First-principles data

1. Sc3WO [Pm-3m], on the lattice of Sc3NbO: HSE06 calculated E_gap 0.00 eV
2. orthorhombic B3NP2 [Imm2, #44]: PBEsol (remark: without LO-TO splitting) maximum zone-center phonon frequency (no LO-TO splitting) 972 cm-1
3. orthorhombic AlO3Sc [Pmc21, #26], on the lattice of YAlO3: r2SCAN calculated minimum direct energy gap 4.000 eV
4. tetragonal AgBaGa3 [I4mm, #107]: HSE06 (remark: without LO-TO splitting) maximum zone-center phonon frequency (no LO-TO splitting) 161 cm-1
5. tetragonal Sc4Se3Si [I4/mmm, #139], +1% uniaxial strain along [100]: r2SCAN density of states within about 0.2 eV of the Fermi energy 0.414 states/eV per atom, elastic strain energy 1.244 meV per atom, uniaxial stress (tension positive) 1.844 GPa
6. Ag2CdSnS4 [Pm]: r2SCAN lattice parameter a 6.779 angstrom, unit cell dimension b 4.025 angstrom, unit-cell edge length c 7.278 angstrom, mass density 4.809 g/cm^3, mean nearest-neighbor separation 2.447 angstrom, angle between the a and c axes of the conventional cell 90.60 degrees [experiment: Ag2CdSnS4 (orthorhombic): density 4.9521 g/cm³ (X-ray density)]
7. YZrInGa [F-43m]: r2SCAN E_form -0.40 eV per atom
8. Lu5YO9 [P31m]: r2SCAN+D3(BJ) E_form -3.85 eV per atom
9. rhombohedral Ge3N8PbSi2 [R3m, #160]: r2SCAN lowest q = 0 optical phonon frequency ν_opt (minus sign if imaginary) 142.9 cm-1, isotropic average of the lattice thermal conductivity tensor at 300 K 13.28 W/(m K), basal-plane (⊥ c) lattice thermal conductivity at T = 300 K 13.22 W/(m K), c-axis lattice thermal conductivity at 300 K 13.38 W/(m K), orientation-averaged phonon thermal conductivity at 300 K for isotopically pure material 13.52 W/(m K)
10. AgBrCl [P21/m]: vdW-DF3-opt2 E_form -0.49 eV per atom
11. monoclinic TiZn5 [P2/m, #10]: PET-OMat-S (machine-learned potential) frequency of the highest optical mode at Γ in the computed cell 267.4 cm-1
12. trigonal Al2BaO6Zr [P-3m1, #164]: TM harmonic mean of the directional hole effective masses 1.386 m_e
13. cubic CoMn [Pm-3m, #221]: vdW-DF cell volume per atom 12.2 Å³ per atom
14. orthorhombic AuInMg2 [Cmmm, #65]: LDA density of states within about 0.2 eV of the Fermi energy 0.287 states/eV per atom, mean magnitude of the group velocity on the Fermi surface 10.63 10⁵ m/s
15. orthorhombic AsPRb2Se6 [Imm2, #44]: HLE16 (remark: doubtful) average electronic part of the relative permittivity 3.821, n∞ (orientational average) 1.955
16. 4H-ZnS [P63mc], +4.5% shear strain between [1-100] and [11-20]: PBEsol (remark: without LO-TO splitting) maximum zone-center phonon frequency (no LO-TO splitting) 338 cm-1 [experiment: unstrained ZnS (F-43m): highest zone-centre phonon 278 cm⁻¹ (at 16 K, by Raman scattering)]
17. AlB2-type NbB2 [P6/mmm]: optPBE-vdW ρ0 × λ (∥ c) 5.915 10⁻¹⁶ Ω m²
18. MgCdSeTe [R3m]: r2SCAN electron band mass 0.16 m_e
19. tetragonal AuNb2Pt [P4/mmm, #123]: r2SCAN Drude ħω_p (rms average over x, y and z) 6.004 eV, ħω_p,ab 6.386 eV, bare c-axis plasma frequency ωp,c 5.157 eV, mean ρ0 × λ over crystal directions 8.909 10⁻¹⁶ Ω m², ρλ figure of merit for basal-plane transport 7.734 10⁻¹⁶ Ω m², ρ0 × λ (∥ c) 12.79 10⁻¹⁶ Ω m²
20. orthorhombic AlN6Sc5 [Cmmm, #65]: r2SCAN+D3(BJ)-ATM cell volume per atom 10.9 Å³ per atom
21. tetragonal Al2MoPt [P4/mmm, #123], -3% biaxial strain in the (001) plane: rev-vdW-DF2 cell volume per atom 14.5 Å³ per atom
22. Al3BN2P2 [P-4m2], at 12 GPa: PBE0-1/3 calculated E_gap 2.18 eV
23. monoclinic GeH4 [C2/c, #15], at 8 GPa: r2SCAN+rVV10 lattice parameter a 7.321 angstrom, unit cell dimension b 3.697 angstrom, unit-cell edge length c 7.126 angstrom, mass density 3.061 g/cm^3, mean nearest-neighbor separation 1.510 angstrom, mean distance between the germanium site and the 4 closest atoms 1.510 angstrom
24. orthorhombic GeO8TiZr2 [Imm2, #44]: rigid-ion Morse (force field) cell volume per atom 11.4 Å³ per atom